DFT results

GGA-PBE gives AlIn2Sb3 (No. 156) (+1% [11-20] uniaxial strain) a volume of 34.8 Å³ per atom.

In the lab, Zr (Im-3m) shows a volume of 23.72 Å³/atom (diffraction). revTPSS gives body-centered cubic Zr a volume of 22.3 Å³ per atom.

GGA-PBEsol predicts that PdPt3Co4 (No. 47) (at 16 GPa) has a longest distance from Co to its first shell of neighbours of 2.605 Å and a change in volume of -5.615 %.

MACE-MPA-0 (machine-learned potential) gives ordered CdSn0.5Ge0.5O3 (No. 146) a bulk modulus of 133 GPa.

GGA-PBEsol predicts that Al3CuNiCo (No. 156) has a formation energy of -0.50 eV per atom.

GGA-PBEsol predicts that Sr2ZrTaO6 (P4/mmm) has a formation energy of -3.16 eV per atom.

DFT-LDA predicts that NiW (No. 123) (under biaxial strain of +0.8% in the (001) plane) has a volume of 12.7 Å³ per atom.

HSEsol predicts that a two-dimensional crystal of Sc2Se2Te (+3.6% equibiaxial in-plane strain) has an ionization energy of 6.46 eV.

DFT-LDA gives Cd2AsCl (No. 166) a density of states within about 0.2 eV of the Fermi level of 0.209 states/eV per atom and a mean Fermi velocity of 6.370 10⁵ m/s.

PET-OMat-S (machine-learned potential) predicts that Al6RuNi (No. 187) has a shear modulus (Hill average) of 45.44 GPa, a Young's modulus (Hill average) of 121.6 GPa, an elastic constant C11 of 200.2 GPa, an elastic constant C12 of 142.3 GPa, an elastic constant C13 of 49.18 GPa and an elastic constant C33 of 246.9 GPa.

r²SCAN gives NaAgNb2O6 (R3) a volume of 12.1 Å³ per atom.

GFN1-xTB (tight binding) predicts that Ga5PAs4 (I-4m2) has an elastic constant C44 of 37.23 GPa, a Poisson's ratio (Hill average) of 0.281, a Vickers hardness (empirical estimate) of 4.526 GPa, a longitudinal speed of sound in a polycrystal of 4.547 km/s, a transverse speed of sound in a polycrystal of 2.509 km/s and an elastic Debye temperature of 289.8 K.